Ti$_{2}$SiGe [C2/m], shear strain of +3.6% between the [001] and [010] directions | LDA | density of states within about 0.2 eV of the Fermi level 0.559 states/eV per atom | mean Fermi velocity 3.777 10⁵ m/s | energy relative to the unstrained cell 2.646 meV/atom | shear stress 1.792 GPa
L10 CoPt | PET-OMat-S (machine-learned potential) | volume 13 Å³ per atom [measured: volume = 13.34 Å³/atom (diffraction)]
Al$_{6}$PAs$_{5}$ [P3m1] | MACE-MPA-0 (machine-learned potential) | lowest optical phonon at the zone centre (negative if imaginary) 45.52 cm⁻¹
MnAs$_{2}$P$_{2}$ [C2/c] | PBE | largest spin moment on one atom 1.150 μB